Computed values

| Compound | Space group | System | Functional | Remark | Result | experiment |
|---|---|---|---|---|---|---|
| cubic ordered Zn0.5Cd0.5Co2O4 | F-43m, #216 | - | CHGNet 0.3.0 (machine-learned potential) | - | VRH shear modulus G 27.22 GPa; polycrystalline Young's modulus (Hill) 75.94 GPa; single-crystal elastic constant C11 148.7 GPa; single-crystal elastic constant C12 106.8 GPa; single-crystal elastic constant C44 32.39 GPa; Poisson's ratio from the Hill-averaged bulk and shear moduli 0.395 | - |
| monoclinic Hg3S2Te | C2, #5 | P1 atomic arrangement with 13% mixed pairs | MACE-MPA-0+D3(BJ) (machine-learned potential) | - | VRH shear modulus G 12.27 GPa; polycrystalline Young's modulus (Hill) 31.42 GPa; max. Γ phonon freq. (computed cell) 332.2 1/cm; energy relative to the C2 ordering with 27% unlike pairs -1.606 meV per atom; Poisson's ratio from the Hill-averaged bulk and shear moduli 0.280; longitudinal acoustic velocity (polycrystalline average) 2.190 km/s | - |
| Mg2ScAl3O8 | R-3m | - | MACE-MPA-0 (machine-learned potential) | - | VRH shear modulus G 88.12 GPa; polycrystalline Young's modulus (Hill) 225.9 GPa; single-crystal elastic constant C11 302.7 GPa; single-crystal elastic constant C12 115.1 GPa; single-crystal elastic constant C13 88.95 GPa; single-crystal elastic constant C33 362.6 GPa | - |
| rhombohedral BeGeAs2 | R3m, #160 | - | PET-MAD-S 1.6 (machine-learned potential) | - | VRH shear modulus G 49.03 GPa; polycrystalline Young's modulus (Hill) 118.4 GPa; single-crystal elastic constant C11 142.7 GPa; single-crystal elastic constant C12 37.14 GPa; single-crystal elastic constant C13 26.73 GPa; single-crystal elastic constant C33 141.4 GPa | - |
| cubic Ni2CoMo | F-43m, #216 | - | EAM (force field) | - | VRH shear modulus G 35.71 GPa; polycrystalline Young's modulus (Hill) 99.46 GPa; single-crystal elastic constant C11 160.9 GPa; single-crystal elastic constant C12 150.9 GPa; single-crystal elastic constant C44 96.32 GPa; Poisson's ratio from the Hill-averaged bulk and shear moduli 0.393 | - |
| orthorhombic SnNa2O3 | Cmcm, #63 | - | MACE-MPA-0 (machine-learned potential) | - | VRH shear modulus G 24.02 GPa; polycrystalline Young's modulus (Hill) 62.58 GPa; Poisson's ratio from the Hill-averaged bulk and shear moduli 0.303; longitudinal acoustic velocity (polycrystalline average) 4.711 km/s; polycrystalline transverse sound velocity 2.506 km/s; θ_D from the mean sound velocity 335.1 K | - |
| monoclinic Al3Cu | C2/m, #12 | - | EAM (force field) | - | VRH shear modulus G 37.85 GPa; polycrystalline Young's modulus (Hill) 100.8 GPa; Poisson's ratio from the Hill-averaged bulk and shear moduli 0.332; longitudinal acoustic velocity (polycrystalline average) 6.242 km/s; polycrystalline transverse sound velocity 3.131 km/s; θ_D from the mean sound velocity 419.0 K | - |
| wurtzite CdTe | - | - | PBE+rVV10L | - | VRH shear modulus G 12.09 GPa; polycrystalline Young's modulus (Hill) 32.78 GPa; single-crystal elastic constant C11 54.64 GPa; single-crystal elastic constant C12 31.86 GPa; single-crystal elastic constant C13 25.65 GPa | CdTe (F-43m): shear modulus = 14 GPa (polycrystal, 298 K); CdTe (zincblende, F-43m): Young's modulus = 37 GPa |
| MgCl2 | Pnnm | - | GGA-PBEsol | - | VRH shear modulus G 22.47 GPa; polycrystalline Young's modulus (Hill) 56.13 GPa; Poisson's ratio from the Hill-averaged bulk and shear moduli 0.249; longitudinal acoustic velocity (polycrystalline average) 5.210 km/s; polycrystalline transverse sound velocity 3.011 km/s | - |
| anatase-type SnO2 | - | - | GGA-PBEsol | - | VRH shear modulus G 50.14 GPa; polycrystalline Young's modulus (Hill) 135.5 GPa; Poisson's ratio from the Hill-averaged bulk and shear moduli 0.352; longitudinal acoustic velocity (polycrystalline average) 6.008 km/s; polycrystalline transverse sound velocity 2.874 km/s; θ_D from the mean sound velocity 401.7 K | SnO2 (P42/mnm): shear modulus = 101.7 GPa, Young's modulus = 262 GPa (single crystal, Voigt-Reuss-Hill average of ultrasonic elastic constants), Poisson's ratio = 0.29 (single crystal, Voigt-Reuss-Hill average of ultrasonic elastic constants), Debye temperature = 570 K; SnO2 (cassiterite, P42/mnm): longitudinal speed of sound = 6.95 km/s, transverse speed of sound = 3.4 km/s (mean value for mineral) |
| Co3Ag3Ga2 | Pmmm | - | MACE-MPA-0 (machine-learned potential) | - | VRH shear modulus G 36.93 GPa; polycrystalline Young's modulus (Hill) 97.70 GPa | - |
| wurtzite InSb | - | - | GGA-PBEsol | doubtful | VRH shear modulus G 18.81 GPa; polycrystalline Young's modulus (Hill) 49.21 GPa; single-crystal elastic constant C11 69.18 GPa; single-crystal elastic constant C12 34.97 GPa; single-crystal elastic constant C13 22.81 GPa; single-crystal elastic constant C33 84.75 GPa | InSb (F-43m): shear modulus = 22.1 GPa (isotropic average of measured elastic constants); InSb (zincblende, F-43m): Young's modulus = 61.9 GPa (isotropic polycrystal average) |